First-principles data

Hg5PbS2Te4 (P3m1) by MACE-MPA-0 (machine-learned potential) (remark: without LO-TO splitting) => highest Γ-point phonon frequency 230 cm^-1
CoSi (Pnma), -0.5% uniaxial strain along [010] by r²SCAN (remark: without LO-TO splitting) => highest Γ-point phonon frequency 470 cm^-1 [measured: unstrained CoSi (B20 cubic, P213): highest zone-centre phonon 423.4 cm⁻¹ (single crystal, 40 K, inelastic neutron scattering)]
Sn6SeTe5 (C2/m) by GGA-PBEsol (remark: without LO-TO splitting) => highest Γ-point phonon frequency 126 cm^-1
Ga2PSb (R3m), +2.4% biaxial strain in the (0001) plane by r²SCAN (remark: without LO-TO splitting) => highest Γ-point phonon frequency 350 cm^-1
Pt2AgCu3 (P4/mmm) by GGA-PBEsol (remark: without LO-TO splitting) => highest Γ-point phonon frequency 235 cm^-1
HfPbO3 (R-3) by r²SCAN (remark: without LO-TO splitting) => highest Γ-point phonon frequency 669 cm^-1
Ti4HfS3Se7 (P3m1), on the lattice of HfSn4S3Se7 by r2SCAN+D3(BJ) (remark: without LO-TO splitting) => highest Γ-point phonon frequency 300 cm^-1
Mn2ZrO6 (P-31m), at 7.5 GPa by GGA-PBEsol (remark: not the ground state; without LO-TO splitting) => highest Γ-point phonon frequency 787 cm^-1